DFT results

AlB2Cr2 MAB phase by PBEsol → volume 9.2 Å³ per atom
C5Nb4V [R-3m], at 4 GPa by PBEsol → lattice constant a 3.097 Å, lattice constant c 37.69 Å, density 7.677 g/cm³, mean distance to the nearest neighbour 2.174 Å, shortest distance from C to its first shell of neighbours 2.113 Å, longest distance from C to its first shell of neighbours 2.214 Å
K2MoO6Zr [P4/mmm] by PBE → formation energy -2.44 eV per atom
Ge4NiPtRu2 [Pm] by MACE-MPA-0+D3(BJ) (machine-learned potential) → lowest optical phonon at the zone centre (negative if imaginary) 86.99 cm⁻¹
rock-salt TiN [Fm-3m], +0.5% uniaxial strain along [111] by PET-OMAD-S (machine-learned potential) (remark: without LO-TO splitting) → highest zone-center phonon 533 cm⁻¹
B2 AuMg by SCAN → volume 17.1 Å³ per atom; vs observed: volume 17.48 Å³/atom (diffraction)
CaCu5 [P6/mmm] by PET-OMAD-S (machine-learned potential) → volume 14.5 Å³ per atom
ordered Hf0.5Zr0.5O2 [P-4m2], -3% biaxial strain in the (100) plane by r²SCAN (remark: without LO-TO splitting) → highest zone-center phonon 701 cm⁻¹
heazlewoodite (Ni3S2), +3% biaxial strain in the (0001) plane by rev-vdW-DF2 → volume 13.8 Å³ per atom; vs observed: unstrained Ni3S2 (R32): volume 13.50 Å³/atom (diffraction)
BaIPZr [R3m], -0.8% biaxial strain in the (10-10) plane by PET-OMAD-S (machine-learned potential) → volume 27.4 Å³ per atom
O6Pb2SbV [Pmm2] by PBEsol → density 7.845 g/cm³, mean distance to the nearest neighbour 2.003 Å, lattice constant a 3.983 Å, lattice constant b 7.791 Å, lattice constant c 4.660 Å, mean distance from the Sb site to its 5 nearest neighbours 2.091 Å
Si3Ge2Sn [P3m1], +1.5% uniaxial strain along [1-100] by PET-MAD-S 1.6 (machine-learned potential) → volume 23.5 Å³ per atom
AlCu3Ni2 [Pm] by PBE → lattice constant a 4.364 Å, lattice constant b 2.626 Å, lattice constant c 12.60 Å, density 7.703 g/cm³, mean distance to the nearest neighbour 2.506 Å, β of the conventional cell 90.34 °
stishovite (SiO2) [P42/mnm], +3.6% shear strain between [100] and [001] by PBEsol → calculated band gap 5.13 eV; vs observed: unstrained SiO2 (P42/mnm): optical gap 8.75 eV (single crystal, 290 K, optical absorption threshold)
ordered Hf0.25Zr0.75Se2 [Amm2] by PBE → density 6.204 g/cm³, mean distance to the nearest neighbour 2.689 Å, lattice constant a 4.650 Å, lattice constant b 9.264 Å, lattice constant c 13.47 Å, mean distance from the Se site to its 2 nearest neighbours 2.692 Å
spinel CdCr2Se4 [Fd-3m], -1% uniaxial strain along [111] by r²SCAN → magnetic moment 0.86 μB per atom; vs observed: unstrained CdCr2Se4 (spinel, Fd-3m): saturation moment per atom 0.771 μB (4 K)
ordered Sn0.875Si0.125 [P3m1], +1.5% biaxial strain in the (0001) plane by SevenNet-0 (machine-learned potential) → volume 34.7 Å³ per atom
W3MoS8 [Imm2], +0.8% biaxial strain in the (010) plane by GFN1-xTB (tight binding) (remark: doubtful) → hole mass (harmonic mean over directions) 1.004 m_e
OsFe3B4 [Pm], -1% biaxial strain in the (001) plane by PBE → density of states within about 0.2 eV of the Fermi level 0.687 states/eV per atom, spin polarisation near the Fermi level -57.20 %, largest spin moment on one atom 1.604 μB, energy relative to the unstrained cell 2.090 meV/atom, mean in-plane stress, positive in tension -3.920 GPa
C5NNb2Ta2V2 [Pm], +1% biaxial strain in the (001) plane by PBEsol → density of states within about 0.4 eV of the Fermi level 0.456 states/eV per atom, energy relative to the unstrained cell 2.126 meV/atom, mean in-plane stress, positive in tension 3.305 GPa
ordered In0.25Ga0.5Sc0.25N [P3m1], -0.5% uniaxial strain along [0001] by PBEsol (remark: doubtful) → mean electronic relative permittivity 6.758
B6La [Pm-3m] by r2SCAN+D3(BJ) → volume 10.1 Å³ per atom; vs observed: volume 10.26 Å³/atom (diffraction)
N3TaW2 [P-62c], +2.4% biaxial strain in the (0001) plane by PBEsol → volume 10.6 Å³ per atom
O4SnZr [Pmn21] by HSE06@PBE → calculated smallest direct gap 3.726 eV
SnGeSi6 [R3m] by PW91 → formation energy 0.08 eV per atom
Ba3PbNb2O9 [P63/mmc], -0.5% biaxial strain in the (0001) plane by PBEsol → lattice constant a 5.935 Å, lattice constant c 16.17 Å, density 6.387 g/cm³, mean distance to the nearest neighbour 2.151 Å, shortest distance from O to its first shell of neighbours 1.876 Å, longest distance from O to its first shell of neighbours 2.147 Å
AgCdO4P [Cmcm], -1.5% biaxial strain in the (001) plane by PBE (remark: doubtful) → hole mass (harmonic mean over directions) 1.619 m_e
AlCuTe2 [R-3m] by optB88-vdW → density of states within about 0.2 eV of the Fermi level 0.469 states/eV per atom, mean Fermi velocity 5.365 10⁵ m/s
LaO4ScSr [I4mm], on the lattice of SrLaAlO4 by PBEsol → calculated band gap 2.94 eV
ordered PbHf0.5Ti0.5O3 [Amm2] by PBE+U → volume 13.8 Å³ per atom
CuIrNiRu [F-43m] by PBEsol (remark: doubtful) → density of states within about 0.2 eV of the Fermi level 1.207 states/eV per atom
Al2Ga10V9 [C2/m] by PBE → largest spin moment on one atom 0.000 μB